Q: What does B3PW91 give for Al4PAs3 (Amm2)?
A: The calculated direct band gap is 2.704 eV.

Q: What does GW (G₀W₀@PBE) give for MoWSe2Te2 (P3m1) (-2.4% uniaxial strain along [1-100], other dimensions held) (remark: doubtful)?
A: The calculated direct band gap is 1.694 eV.

Measurements on unstrained TiO2 (anatase, I41/amd) find a smallest direct gap of 3.5 eV.
Task: estimate the HSE result for titanium(IV) oxide (TiO2) (P42/nmc) (on the lattice of HfO2).
Answer: calculated direct band gap 3.553 eV

Measurements on unstrained AgI (zincblende, F-43m) find a band gap of 2.8 eV.
Q: What does PBE+SOC give for AgI (F-43m) (-1.5% biaxial strain in the (001) plane)?
A: The calculated direct band gap is 1.091 eV.

Task: estimate the vdW-DF-C09 result for cubic PbTiO3 (Pm-3m) (started as Pmmm).
Answer: calculated direct band gap 1.659 eV

Q: What does HSE06@PBE give for ZrGeSi4N8 (Pm)?
A: The calculated direct band gap is 3.994 eV.

Task: estimate the LDA result for γ-Zn3P2O8 (P21/c).
Answer: calculated direct band gap 4.038 eV

Experiment gives SiO2 (P42/mnm) at ambient pressure an optical gap of 8.75 eV (single crystal, 290 K, optical absorption threshold).
Q: What does HSE give for stishovite (silicon(IV) oxide) (at 12 GPa)?
A: The calculated direct band gap is 7.865 eV.

Experiment gives unstrained BaTiO3 (P4mm) a smallest direct gap of 3.05 eV (298 K, optical absorption).
Task: estimate the PBEsol+U result for rhombohedral barium titanium oxide (+2% uniaxial strain along [0001], other dimensions held).
Answer: calculated direct band gap 3.475 eV

Experiment gives La2O3 (C-form, Ia-3) an optical gap of 5.6 eV (film, onset of strong absorption, UV absorption edge).
Q: What does PBE+D3 give for A-lanthanum(III) oxide?
A: The calculated direct band gap is 3.986 eV.

Task: estimate the rVV10 result for a freestanding sheet of BiSbSeTe2 (+1% biaxial strain in its plane).
Answer: calculated direct band gap 0.986 eV

Task: estimate the mBJ result for HgZnSe2 (P3m1).
Answer: calculated direct band gap 1.013 eV

Task: estimate the GGA-PBE result for PbGe2Te3 (P-3m1) (+1% biaxial strain in the (0001) plane, other dimensions held).
Answer: calculated direct band gap 0.632 eV

Q: What does PBE0@PBE give for Nb2LiCsO6 (R32)?
A: The calculated direct band gap is 4.061 eV.

Experiment gives RuSi (P213) a band gap of 0.31 eV (activated resistivity).
Q: What does HSE give for FeSi-type ruthenium monosilicide (remark: doubtful: the step to a band edge, which was taken from another method's bands, may not hold here)?
A: The calculated direct band gap is 0.702 eV.

Q: What does HSEsol give for Bi2Na2SO3 (Imm2)?
A: The calculated direct band gap is 2.144 eV.

Task: estimate the HSE result for HfZr2O6 (P-3m1).
Answer: calculated direct band gap 5.277 eV

Task: estimate the GW (G₀W₀@PBE) result for 2H delafossite copper indium oxide.
Answer: calculated direct band gap 1.630 eV

Task: estimate the HSE result for HfMg2GeO6 (R3).
Answer: calculated direct band gap 5.504 eV

Task: estimate the HSE06+D3(BJ)-ATM result for wurtzite germanium carbide (P63mc).
Answer: calculated direct band gap 3.781 eV

Task: estimate the mBJ result for Sn2LaNaO6 (Fm-3m) (at 7.5 GPa).
Answer: calculated direct band gap 3.193 eV

Task: estimate the HSE06@PBE result for Hf3SiO8 (Immm) (-0.8% uniaxial strain along [010]).
Answer: calculated direct band gap 4.613 eV

Q: What does GGA-PBE give for GaPb2SbO6 (P4/mmm) (+2% biaxial strain in the (100) plane)?
A: The calculated direct band gap is 0.548 eV.

Task: estimate the HSE06@PBE result for SnPbO2 (P4mm).
Answer: calculated direct band gap 2.495 eV

Task: estimate the GGA-PBEsol result for WNbCsO6 (Imma).
Answer: calculated direct band gap 3.030 eV

Task: estimate the HSE result for lanthanum yttriate (LaYO3) (R3c).
Answer: calculated direct band gap 6.045 eV

Q: What does HSE06@PBE give for cubic calcium hafnium oxide?
A: The calculated direct band gap is 5.910 eV.

Q: What does RPBE give for Ba3SnTi2O9 (P4/mmm)?
A: The calculated direct band gap is 2.044 eV.

Q: What does GGA-PBE give for magnesium hafnate (MgHfO3) (I4/mcm)?
A: The calculated direct band gap is 2.070 eV.

Task: estimate the r²SCAN result for a freestanding sheet of In6Se5S (+2% uniaxial strain along a shortest lattice vector, other dimensions held).
Answer: calculated direct band gap 1.860 eV

In experiments on MgO (rock-salt, Fm-3m), the band gap is 7.8 eV (approximate).
Task: estimate the GGA-PBEsol result for magnesium monoxide (MgO) (R-3m).
Answer: calculated direct band gap 4.034 eV

Task: estimate the HSE06@PBE result for Cd4S3Se (Pm).
Answer: calculated direct band gap 1.827 eV